First-principles data

Task: estimate the PBE result for a (11-20)-oriented film of PdCo (around 8 angstroms thick, outermost palladium swapped out for iron).
Answer: density of states within about 0.2 eV of the Fermi energy 1.063 states/eV per atom, spin polarization P close to the Fermi level -72.03 % and maximum spin magnetic moment on a single atom 2.963 μB

Q: What does PBE+D3(BJ) give for Ti3MoW2Se12 [P-62m]?
A: The ΔHf is -0.78 eV per atom.

Q: What does HSEsol give for cubic ZnMgCs2F6 [#225]?
A: The theoretical bandgap energy is 7.61 eV.

Q: What does BLYP give for the (110) surface plane of diamond-cubic germanium [#227] (12.1-Å-thick slab passivated with hydrogen)?
A: The theoretical minimum direct band gap is 0.819 eV.

Task: estimate the r²SCAN result for orthorhombic NiCo2FeB4 [#38].
Answer: cell length a 5.991 Å, b-axis lattice constant 2.873 Å and unit cell dimension c 7.214 Å

Task: estimate the PBEsol result for the (010) surface plane of monoclinic ordered InP0.75As0.25 [#8] (8.4 Å thin film).
Answer: valence band maximum below the vacuum level 5.32 eV

Task: estimate the HSE06@PBE result for YAgTe2 [P-421m].
Answer: theoretical minimum direct band gap 1.645 eV

Task: estimate the PBE+D3(BJ) result for a two-dimensional (2D) nanosheet of trigonal nickel gallium sulfide [#164] (number of layers: 2) (remark: not the ground state).
Answer: energy of cleavage 0.31 J/m2

Q: What does LDA give for a sheet of SnSb2Te4 [R-3m] (1 layer)?
A: The energy of cleavage is 0.31 J/m2.

Task: estimate the PBEsol result for the (100) surface plane of cubic germanium telluride [#225] (18.0 Å thin film) (remark: doubtful: the cells may differ in a second way, such as a distortion that only some of them made, so their differences needn't come from the stated change).
Answer: CBM depth below vacuum 3.88 eV
Experiment gives GeTe (R3m) an electron affinity of 4.2 eV (2e+20 carriers per cm³, from Al-Al2O3-GeTe junction, tunnelling).

Task: estimate the PBE result for the (010) surface of Al4P2AsSb [Cm] (4.1 Å film).
Answer: valence band maximum below the vacuum level 5.66 eV

Q: What does r²SCAN+D4 give for a two-dimensional (2D) nanosheet of Ga2In6Se3S5 (remark: doubtful: it includes the strain energy of another functional's geometry)?
A: The ΔHf is -0.67 eV per atom.

Task: estimate the PBEsol result for orthorhombic ordered Si0.5Ge0.5 [#51] (-1.2% biaxial strain in the (100) plane ({110} of the parent cubic lattice)).
Answer: cell length a 3.950 Å, b-axis lattice constant 3.888 Å and unit cell dimension c 5.485 Å

Task: estimate the PBE result for the (110) surface plane of tetragonal WGeSi [#107] (18.4 Å thin film).
Answer: work function Φ 4.31 eV

Task: estimate the PBE result for the (001) surface plane of beta-iron monoboride (6.0 Å thin film).
Answer: work function Φ 4.64 eV
Experimentally, FeB (Pnma) has a work function of 3.6 eV.

Q: What does PBEsol give for the (10-10) surface of NiAs-type ScTe [P63/mmc] (3.5 Å film)?
A: The density of states within about 0.2 eV of the Fermi energy is 1.046 states/eV per atom.

Task: estimate the PET-MAD-S 1.6+D3(BJ) (machine-learned potential) result for rhombohedral BiAgPCl [#160].
Answer: ΔHf -0.31 eV per atom

Task: estimate the PBE result for the (10-10) surface plane of hexagonal ZnNiLa [#189] (12.3 Å thin film) (remark: doubtful: it includes the strain energy of another functional's geometry).
Answer: surface energy per unit area 1.39 J/m2

Task: estimate the PBEsol result for a two-dimensional (2D) nanosheet of hexagonal graphite (carbon) (number of layers: 2).
Answer: theoretical bandgap energy 0.00 eV
In the lab, C (P63/mmc) shows a band gap of 0.0 eV (film, 1 layer, electrical transport in field-effect transistors).

Task: estimate the PBEsol result for the (010) surface of TaW [Cmme] (11.5 Å film).
Answer: density of states within about 0.2 eV of the Fermi energy 0.782 states/eV per atom

Task: estimate the PBE result for gamma-lithium aluminate.
Answer: theoretical minimum direct band gap 4.617 eV

Task: estimate the PBE result for the (0001) surface plane of hexagonal Ru3Mo [#194] (8.6 Å thin film) (remark: doubtful: it includes the strain energy of another functional's geometry).
Answer: surface energy per unit area 2.40 J/m2

Q: What does PBEsol give for RhAuPb4 [I422]?
A: The theoretical bandgap energy is 0.00 eV.

Task: estimate the HSE06@PBE result for hexagonal GaInO3 [#194].
Answer: theoretical largest Eg near the Fermi energy 2.858 eV and theoretical highest occupied to lowest unoccupied eigenvalue gap 2.858 eV
Measurements on GaInO3 (β-Ga2O3 type, C2/m) find a band gap of 3.3 eV (approximate).